First-principles data

r²SCAN run on Zn₂SnAs₃ in Cm, monoclinic, ordered Imm2 structure finished: mean atomic volume = 24.1 Å³/atom
GGA-PBEsol run on La2TaNbO8 in C2, -2.25% biaxial strain in the (100) plane finished: mean atomic volume = 13.1 Å³/atom
HSE run on Re3Ge in Pm-3n finished: mean atomic volume = 14.5 Å³/atom
GGA-PBEsol run on Nb4GeC3 in P63/mmc finished: mean atomic volume = 12.5 Å³/atom
DFT-LDA run on WAl₈ in I4/mmm, tetragonal, (001) biaxial strain, ε = +1% finished: mean atomic volume = 15.5 Å³/atom
r²SCAN run on Ga₃Al₅PAs₇ in R3m, rhombohedral finished: mean atomic volume = 22.5 Å³/atom
GGA-PBEsol run on LaNiNb₂O₇Cl in P4/mmm, tetragonal (remark: doubtful) finished: mean atomic volume = 14.3 Å³/atom
GGA-PBEsol run on Zr₄TiCrN₆ in C2/m, monoclinic finished: mean atomic volume = 11.2 Å³/atom
r2SCAN+D3(BJ) run on C₆H₁₀N₄O in P1̄, triclinic, pressure: 1 GPa finished: mean atomic volume = 8.6 Å³/atom [lab value: C6H10N4O (P-1) at ambient pressure: volume = 10.34 Å³/atom (123 K, diffraction)]
GGA-PBEsol run on Pb₂Hg₃Te₅ in I4̄m2, tetragonal finished: mean atomic volume = 39.2 Å³/atom
AM05 run on Ag₂AuAl in P4/mmm, tetragonal finished: mean atomic volume = 16.3 Å³/atom
BLYP run on MoFeGa in I4mm, tetragonal (remark: doubtful) finished: mean atomic volume = 14.0 Å³/atom
GGA-PBEsol run on ZrPd in P4/nmm, tetragonal finished: mean atomic volume = 18.1 Å³/atom
SevenNet-0+D3(BJ) (machine-learned potential) run on NpCl3 in P63/m finished: mean atomic volume = 24.2 Å³/atom [lab value: volume = 25.36 Å³/atom (diffraction)]
r²SCAN run on wurtzite LiBr in P63mc, at 4.5 GPa finished: mean atomic volume = 21.7 Å³/atom [lab value: LiBr (Fm-3m) at ambient pressure: volume = 20.81 Å³/atom (diffraction)]
PET-OMat-S (machine-learned potential) run on NaGeBi in P63mc finished: mean atomic volume = 30.9 Å³/atom
SevenNet-l3i5 (machine-learned potential) run on IrCuC₄ in Cmmm, orthorhombic finished: mean atomic volume = 11.0 Å³/atom
r2SCAN+SOC run on Ba₄Zr₃S₁₀ in I4/mmm, tetragonal, uniaxial strain ε = +1.5% along [110] finished: mean atomic volume = 26.7 Å³/atom
HSE run on Cs₂CdZnF₆ in P4/mmm, tetragonal, P4/mmm ordering, 67% unlike pairs finished: mean atomic volume = 16.8 Å³/atom
GGA-PBEsol run on Ag3AuIn8 in Ibam finished: mean atomic volume = 21.8 Å³/atom
SOGGA11 run on WNi₇ in P6̄m2, hexagonal, uniaxial strain ε = +3% along [11̄00] finished: mean atomic volume = 12.3 Å³/atom
r²SCAN run on IrCo₃Ni in Imm2, orthorhombic finished: mean atomic volume = 11.6 Å³/atom
BEEF-vdW run on ZrVNi₂Ge₄ in P4mm, tetragonal finished: mean atomic volume = 15.3 Å³/atom
GGA-PBEsol run on B1 lanthanum mononitride finished: mean atomic volume = 18.1 Å³/atom [lab value: volume = 18.50 Å³/atom (diffraction)]